DFT results

KP in No. 19
functional: r2SCAN+rVV10
volume per atom: 27.2 Å^3/atom
measured: volume 27.59 Å³/atom (diffraction)

Co7Rh in Fm-3m
functional: r²SCAN
volume per atom: 11.4 Å^3/atom

In$_{2}$Rh in No. 225
functional: r²SCAN
volume per atom: 21.1 Å^3/atom

Ge$_{5}$Sn$_{12}$ in No. 227, spin-unpolarized
functional: r²SCAN
volume per atom: 36.0 Å^3/atom

Ca7Ni20H23 in Cmmm
functional: r²SCAN
volume per atom: 9.1 Å^3/atom

F$_{6}$FeMn$_{2}$ in No. 136
functional: r²SCAN
volume per atom: 12.7 Å^3/atom

Mo$_{2}$O$_{3}$ in No. 60
functional: r²SCAN
volume per atom: 10.4 Å^3/atom

Ti4Te5 in C2/c
functional: r2SCAN+rVV10
volume per atom: 24.4 Å^3/atom

HfLaO$_{6}$Sb in No. 11
functional: r2SCAN+rVV10
volume per atom: 13.3 Å^3/atom

Mn$_{4}$ScTi in No. 160
functional: r²SCAN
volume per atom: 15.6 Å^3/atom

Ag$_{3}$Bi$_{2}$CsRb$_{2}$ in No. 166
functional: r²SCAN
volume per atom: 35.9 Å^3/atom

AsAuGeHf in No. 129
functional: r²SCAN
volume per atom: 18.4 Å^3/atom

Cu3InO6 in P2/m
functional: r²SCAN
volume per atom: 11.8 Å^3/atom

InMo$_{2}$N$_{3}$ in No. 160
functional: r²SCAN
volume per atom: 11.9 Å^3/atom

GdIn$_{2}$O$_{4}$ in No. 160
functional: r²SCAN
volume per atom: 15.2 Å^3/atom

CoGaSn2Sb3 in R-3m
functional: r2SCAN+rVV10
volume per atom: 27.2 Å^3/atom